According to r²SCAN+rVV10, monoclinic Sr$_{2}$P$_{2}$Se$_{6}$ (P2$_{1}$/c) has a mean atomic volume of 26.7 Å³/atom. When it is measured, the volume is 26.68 Å³/atom (diffraction).

According to a constant relaxation time in r²SCAN with spin-orbit coupling, 2H-SnS$_{2}$ (temperature: 600, doping: 20) has an n-type Seebeck coefficient S (CRTA, n = 10²⁰ cm⁻³, T = 600 K) of -280 μV/K and a S (p-type, 10²⁰ cm⁻³, 600 K, constant τ) of 435 μV/K.

At the r²SCAN level, hexagonal LiCaPdH$_{3}$ (P6$_{3}$/mmc) shows an E$_{f}$ of -0.51 eV atom⁻¹.

According to r²SCAN+rVV10, K3Ba2Bi3 (I-42m) (temperature: 300) has a maximum directional lattice thermal conductivity at 300 K from the Boltzmann transport equation with r2SCAN of 0.41 W m⁻¹ K⁻¹, a lowest principal lattice thermal conductivity at 300 K from the phonon Boltzmann equation with r2SCAN force constants of 0.27 W m⁻¹ K⁻¹, a κ$_{L}$,max/κ$_{L}$,min at 300 K (r2SCAN, BTE) of 1.53, an isotropic average of the lattice thermal conductivity tensor at 300 K without isotopic disorder (phonon Boltzmann equation, r2SCAN meta-GGA) of 0.37 W m⁻¹ K⁻¹, a r2SCAN+vdW average phonon linewidth-to-frequency ratio at 300 K of 5.0 % and a wave-like tunneling fraction of the lattice thermal conductivity at 300 K from r2SCAN with van der Waals corrections of 26 %.

At the rev-vdW-DF2 level, trigonal TlPb$_{3}$Se$_{3}$F (P3m1) shows an E$_{f}$ of -0.84 eV atom⁻¹.

At the HSE level, K21Na19Cl40 (Imm2) shows a calculated direct gap E$_{g}$^dir of 6.33 eV.

According to optB86b-vdW, tetragonal Bi$_{2}$OS$_{2}$ (P4/nmm) has an E$_{exf}$ of 39.7 meV/Å^2.

According to r²SCAN, LaNi2ZnAl4 (Immm) has an electrical resistivity due to phonon scattering at 300 K in the direction of highest conductivity, calculated with r²SCAN of 11.17 μΩ cm, a r2SCAN electrical resistivity anisotropy ratio (max/min) of 1.71, a Ziman resistivity ρ$_{e}$-ph at T = 77 K (r²SCAN) of 2.04 μΩ cm, a temperature coefficient of the phonon-limited resistivity at 300 K in r2SCAN of 0.374 % per K, a Drude relaxation time at 300 K (r2SCAN) of 15.3 fs and an intraband plasma energy at the r2SCAN level of 4.69 eV.